Calculated properties

Crystal	Symmetry	Case	lab value	Method	Remark	Result
tetragonal In2SiTe	I-42d	(110) facet	-	r2SCAN+rVV10	-	ionization potential 4.97 eV
tetragonal NaZn(OH)3	P42bc	gap: HSE06, wavelength: 589, thickness: 500	-	r2SCAN+rVV10 with independent particles and HSE06's gap, where absorption reaches 1 per μm	by direct transitions alone, 0.11 eV above the indirect gap	photon energy at which absorption reaches 1 per μm 5.37 eV
tetragonal Ag2InGaS4	I-4	-	-	perturbation theory (r2SCAN)	-	electronic permittivity, as AMSET was given it 6.4
epsilon-FeSi	P213	-	FeSi (phase not stated): saturation moment per atom 0.1 μB (5 K, disordered alloy, per Fe atom, magnetisation measurements)	DFT-LDA	-	magnetic moment 0.00 μB/atom
orthorhombic CdAlSbTe	Pmn21	-	-	DFT (r2SCAN)	-	volume 32.1 Å³/atom
tetragonal LiGdCl4	I41/a	-	-	r2SCAN+rVV10	the magnetic order is undecided	largest atomic moment 6.97 μB; magnetisation 0.60 T; lead of parallel spins over the best other order 0.0 meV per magnetic atom
MgIr2Be2	P4/mbm	-	-	DFT (r2SCAN)	-	shear modulus 108 GPa; Young's modulus 274 GPa
BeGeAs2	I-42d	temperature: 300	-	Boltzmann equation in the hybrid HSE06	-	mean lattice thermal conductivity at 300 K by the Boltzmann equation in HSE06 50.65 W/(m K); lattice thermal conductivity in its worst direction at 300 K by the Boltzmann equation in HSE06 49.99 W/(m K); ratio of the best direction's lattice thermal conductivity to the worst's at 300 K by the Boltzmann equation in HSE06 1.02; mean width of the phonons, as a share of their frequency, at 300 K by the Boltzmann equation in HSE06 0.23 %; share of the lattice thermal conductivity that is tunnelling between modes at 300 K by the Boltzmann equation in HSE06 0.29 %
cubic CaPd3O4	Pm-3n	-	volume 11.86 Å³/atom (diffraction)	DFT (r2SCAN)	-	volume 11.9 Å³/atom
γ-MoC	P-6m2	-	-	r2SCAN, harmonic	-	lowest optical phonon at Γ (negative if imaginary) by r2SCAN 514 cm⁻¹; highest phonon at Γ without the LO shift by r2SCAN 605 cm⁻¹; lowest phonon among the waves that double the cell (negative if imaginary) by r2SCAN 218 cm⁻¹; most imaginary phonon (negative, or 0 if there is none) by r2SCAN 0 cm⁻¹; top of the phonon spectrum by r2SCAN 721 cm⁻¹; mean phonon frequency by r2SCAN 436 cm⁻¹
monoclinic Ag2TeS2	C2/m	-	-	r2SCAN+rVV10	-	formation energy 0.03 eV/atom
Mg8V5O16	C2/m	-	-	hybrid DFT (HSE06)	-	computed least direct gap 1.08 eV
hexagonal V4GaC3	P63/mmc	-	-	DFT (r2SCAN)	-	shear modulus 174 GPa; Young's modulus 420 GPa
monoclinic Cu2HgGeSe3S	Cm	-	-	DFT (r2SCAN)	-	formation energy -0.32 eV/atom
orthorhombic Sr2Ag5Al5	Pmmm	-	-	isotropic Eliashberg theory in r2SCAN	-	superconducting temperature by isotropic Eliashberg theory 0.3 K
monoclinic AgZn(SeO4)2	C2/m	-	-	DFT (r2SCAN)	-	lowest optical vibration at Γ 49 cm⁻¹
tetragonal Rh2Zn3	I4/mmm	spin-orbit: if heavy	-	anisotropic Eliashberg theory in r2SCAN	-	superconducting temperature by anisotropic Eliashberg theory in r2SCAN, with any correction for spin-orbit coupling 0.0 K
orthorhombic CaFe2O4	Pnma	-	-	DFT (r2SCAN)	-	volume 10.6 Å³/atom
monoclinic Cs2Sb3Te6	C2/m	-	-	r2SCAN+rVV10	-	bulk modulus 24 GPa
Zn3InAlSe6	R3	-	-	r2SCAN+rVV10	-	bulk modulus 47 GPa
tetragonal Ag2BeSnS4	I-4	carriers: electrons	-	PBEsol, with the gap widened to HSE06's	-	electronic permittivity with the gap widened to HSE06's 6.4; static permittivity with the gap widened to HSE06's 9.5
Cu2MgGeTe4	I-42m	-	-	DFT (r2SCAN)	-	magnetic moment 0.00 μB/atom
monoclinic BiSb3S6	P21/m	-	-	r2SCAN's bands fitted to HSE06's (with spin-orbit coupling)	-	band gap of the bands used, in HSE06 with spin-orbit coupling 1.24 eV
tetragonal LaCoSb2	P4/nmm	-	-	DFT (r2SCAN)	-	volume 24.8 Å³/atom